First-principles data

Task: estimate the PET-OMAD-S (machine-learned potential) result for C15b Laves phase SnCu4Mg (+2% biaxial strain in the (001) plane).
Answer: volume per atom 14.4 A^3/atom

Q: What does r2SCAN give for hexagonal NiLuAs [P63/mmc, No. 194]?
A: The volume per atom is 17.1 A^3/atom.

Q: What does PBEsol give for RuCu [P4/mmm]?
A: The volume per atom is 12.5 A^3/atom.

Task: estimate the PBEsol result for RuPt5 [C2/m].
Answer: volume per atom 14.7 A^3/atom

Task: estimate the PBEsol result for CuAuZnGeS4 [I-4].
Answer: volume per atom 19.4 A^3/atom

Q: What does LDA give for trigonal Bi4SnS7 [P-3m1, No. 164] (-2.4% uniaxial strain along [11-20])?
A: The volume per atom is 24.0 A^3/atom.

Task: estimate the PBEsol result for rhombohedral CdK4P2 [R-3m, No. 166].
Answer: volume per atom 34.7 A^3/atom

Task: estimate the r2SCAN result for rock-salt YAs [Fm-3m].
Answer: volume per atom 24.7 A^3/atom
Measurements on it find a volume of 24.21 Å³/atom (diffraction).